DFT results

crystal  symmetry  case  theory  result  lab value
LiO  P42/mnm, #136  +1.6% uniaxial strain along [100], other dimensions held  HSE  calculated smallest direct gap 5.922 eV; energy relative to the unstrained cell 0.458 meV/atom; uniaxial stress, positive in tension 0.951 GPa  unstrained LiO (P63/mmc): optical gap 3.0 eV (powder, 295 K, UV/Vis diffuse reflectance)
MgAg2SnS4  P-42m, #111  -3% biaxial strain in the (001) plane  r²SCAN+D3(BJ)-ATM  calculated smallest direct gap 1.008 eV  -
NaGeSb  P63mc  +1% biaxial strain in the (0001) plane  HSE  calculated smallest direct gap 0.726 eV; energy relative to the unstrained cell 1.494 meV/atom; mean in-plane stress, positive in tension 0.831 GPa  -
Cs3SbS3  R3m  -  B1WC  calculated smallest direct gap 3.574 eV  -